Calculated properties

Cu<sub>2</sub>MgS<sub>4</sub>Sn (P-42m)
functional: LDA
volume: 19.6 Å³ per atom

SSeZr (R-3m), superlattice with 2/2 periodicity
functional: HSE12s
calculated band gap: 1.23 eV
experiment: SSeZr (P-3m1): band gap = 1.46 eV (single crystal, n-type, approximate)

fluorite-type tin dioxide
functional: HSE06
bulk modulus: 239 GPa
experiment: SnO2 (P42/mnm): bulk modulus = 203 GPa (polycrystal, ultrasonic)

chromium dioxide (CrO<sub>2</sub>) (R3m)
functional: LDA
remark: doubtful: it includes the strain energy of another functional's geometry
energy of formation: -2.11 eV per atom
experiment: CrO2 (P42/mnm): formation enthalpy = -596.6 kJ/mol (298 K)

Ge<sub>4</sub>LuMn<sub>2</sub>Ru<sub>2</sub>Sc (C222)
functional: PBEsol
density of states within about 0.4 eV of the Fermi level: 0.476 states/eV per atom
spin polarisation near the Fermi level: -2.86 %
largest spin moment on one atom: 2.673 μB

Ba2CoGe (R3m)
functional: PET-OMat-S (machine-learned potential)
energy of formation: -0.19 eV per atom

CoGaGe (Pnma)
functional: r²SCAN
density of states within about 0.4 eV of the Fermi level: 0.561 states/eV per atom

K6OSe2 (P-3m1)
functional: AM05
volume: 28.9 Å³ per atom

WB2 (R-3m)
functional: r²SCAN
calculated band gap: 0.00 eV
experiment: WB2 (P63/mmc): band gap = 0 eV (metallic, no gap)

FeCoRuGe (F-43m), 1 + 1 superlattice
functional: r²SCAN
net moment: 1.25 μB per atom
experiment: FeCoRuGe (F-43m): saturation moment per atom = 1.25 μB (5 K, isothermal magnetisation)

AsIr<sub>2</sub>LaSi (I4mm)
functional: r²SCAN
volume: 18.0 Å³ per atom

ordered Zr<sub>0.5</sub>Ti<sub>0.5</sub>TaCo (Cmme), superlattice with 2/2 periodicity
functional: r²SCAN
density: 10.88 g/cm³
mean distance to the nearest neighbour: 2.576 Å
lattice constant a: 5.110 Å
lattice constant b: 8.536 Å
lattice constant c: 17.32 Å
mean distance from Zr to its 15 nearest neighbours: 3.039 Å

A15 vanadium-gallium (Pm-3n)
functional: r²SCAN-L
remark: doubtful: it includes the strain energy of another functional's geometry
energy of formation: -0.18 eV per atom

YLuBi2O8 (P-1), 2 + 2 superlattice
functional: SevenNet-l3i5 (machine-learned potential)
bulk modulus: 115 GPa

ordered MnFe<sub>2</sub>Sn<sub>0.5</sub>Si<sub>0.5</sub> (P4/nmm), superlattice with 2/2 periodicity
functional: r²SCAN
calculated band gap: 0.00 eV

Ti2AlInN (P2/c), 2 + 2 superlattice
functional: mBEEF
density of states within about 0.4 eV of the Fermi level: 0.480 states/eV per atom

CuHg<sub>2</sub>La (Cmcm)
functional: HISS
density of states within about 0.4 eV of the Fermi level: 0.519 states/eV per atom

Ge (P43212)
functional: SevenNet-0 (machine-learned potential)
volume: 21.5 Å³ per atom
experiment: volume = 20.45 Å³/atom (diffraction)

strontium trisulfide (SrS<sub>3</sub>) (Aea2)
functional: PBEsol
volume: 24.0 Å³ per atom

ordered AlP<sub>0.5</sub>Sb<sub>0.5</sub> (R-3m)
functional: rMS-RPBEl
calculated band gap: 0.00 eV

NdHg (Pm-3m)
functional: MVS
density of states within about 0.4 eV of the Fermi level: 2.636 states/eV per atom
spin polarisation near the Fermi level: 77.96 %
largest spin moment on one atom: 3.480 μB

MoSe<sub>2</sub>Te<sub>2</sub>Ti (P3m1)
functional: OFR2
density of states within about 0.4 eV of the Fermi level: 0.433 states/eV per atom

ordered Sc<sub>0.5</sub>Al<sub>0.5</sub>N (Pmc2<sub>1</sub>)
functional: AM05
hole mass (harmonic mean over directions): 0.453 m_e

At<sub>2</sub>Pb, freestanding sheet, bilayer, parallel stacking, At above subsurface At
functional: SCAN+rVV10
electron affinity: 3.95 eV